crystal, space group, system, experiment, functional, remark, result
tetragonal RhIrCr2, "P4/mmm, No. 123", -, -, MS-PBEl, -, N(E) within ~0.4 eV of E_F 0.925 states/eV per atom
hexagonal Ni6ZrSi4, "P-6m2, No. 187", -, -, HSE06, "doubtful: the average over energy may be far from the value at the Fermi level itself, and can even change the other way", N(E) within ~0.4 eV of E_F 0.350 states/eV per atom
orthorhombic Ta4GeSi7, "Pmm2, No. 25", -, -, r²SCAN, -, N(E) within ~0.4 eV of E_F 0.266 states/eV per atom
tetragonal GaNiFeNb, "I-4m2, No. 119", -, -, r²SCAN, -, N(E) within ~0.4 eV of E_F 0.387 states/eV per atom; spin polarisation near the Fermi level 17.47 %; maximum local spin moment 1.527 μ_B
orthorhombic Zn2AuPtSr2Si4, "C222, No. 21", -, -, r2SCAN+rVV10+SOC, -, N(E) within ~0.4 eV of E_F 0.264 states/eV per atom
orthorhombic PtMn, "Pmma, No. 51", -, "PtMn (P4/mmm): ordered moment = 4.3 μB (powder, for Mn, 295 K, neutron diffraction)", GGA-PBEsol, -, N(E) within ~0.4 eV of E_F 0.643 states/eV per atom; maximum local spin moment 3.356 μ_B
monoclinic Zr2Hf2Sc, "C2/m, No. 12", -, -, HSE06, -, N(E) within ~0.4 eV of E_F 1.075 states/eV per atom; highest phonon frequency at q = 0 for the cell used in the calculation 193.6 cm⁻¹
tetragonal Ni3PtGe2, "P4mm, No. 99", -, -, r²SCAN, -, N(E) within ~0.4 eV of E_F 0.269 states/eV per atom
trigonal CdMg2Pd9, "P-3m1, No. 164", -, -, WC, -, N(E) within ~0.4 eV of E_F 0.857 states/eV per atom
rhombohedral Al7GaN4As4, "R3m, No. 160", -, -, HSE06, -, N(E) within ~0.4 eV of E_F 0.056 states/eV per atom
hexagonal NbS2, "P6_3/mmc, No. 194", -, -, r2SCAN+D3(BJ)+SOC, -, N(E) within ~0.4 eV of E_F 0.581 states/eV per atom
triclinic Pb3Cu2GeAs6, "P1, No. 1", -, -, optB86b-vdW, -, N(E) within ~0.4 eV of E_F 0.252 states/eV per atom
tetragonal Ga4AsBi3, "I-42m, No. 121", -, -, vdW-DF3-opt2, -, N(E) within ~0.4 eV of E_F 0.117 states/eV per atom
Fe4Zn3GaAl4, Imm2, -, -, EV93, -, N(E) within ~0.4 eV of E_F 0.822 states/eV per atom
tetragonal Ti2Ba3S6, "I4/mmm, No. 139", -1% biaxial strain in the (001) plane, -, rev-vdW-DF2, -, N(E) within ~0.4 eV of E_F 0.626 states/eV per atom; spin polarisation near the Fermi level 7.80 %; maximum local spin moment 0.103 μ_B
pyrite-type CoTe2, -, -, -, LDA, -, N(E) within ~0.4 eV of E_F 0.713 states/eV per atom
monoclinic BiSn6Au3Sb2, "C2/m, No. 12", +0.75% uniaxial strain along [001], -, GGA-PBEsol, -, N(E) within ~0.4 eV of E_F 0.474 states/eV per atom
tetragonal Ni2TiCoN, "P4/mmm, No. 123", -, -, AM05, -, N(E) within ~0.4 eV of E_F 1.421 states/eV per atom; maximum local spin moment 0.000 μ_B
monoclinic Co5Ge, "P2/m, No. 10", -, -, v2-sregTM, -, N(E) within ~0.4 eV of E_F 1.022 states/eV per atom; spin polarisation near the Fermi level -62.39 %; maximum local spin moment 1.620 μ_B
tetragonal TaHfSi, "P4/nmm, No. 129", -, -, rev-vdW-DF2, -, N(E) within ~0.4 eV of E_F 0.429 states/eV per atom
tetragonal Pd3NiPt4Si4, "I-42m, No. 121", -, -, GGA-PBEsol, -, N(E) within ~0.4 eV of E_F 0.184 states/eV per atom
Ti6AlInN2, Fm-3m, -, -, OFR2, -, "N(E) within ~0.4 eV of E_F 1.074 states/eV per atom; E_mix (ref. Ti3InN and Ti3AlN, both Pm-3m) 6.510 meV/atom"
AlMo2TiC2 MAX phase, -, -, -, LAK, -, N(E) within ~0.4 eV of E_F 0.439 states/eV per atom
orthorhombic PbInFe2, "Imm2, No. 44", -, -, HISS, -, N(E) within ~0.4 eV of E_F 0.279 states/eV per atom; spin polarisation near the Fermi level 4.38 %; maximum local spin moment 2.998 μ_B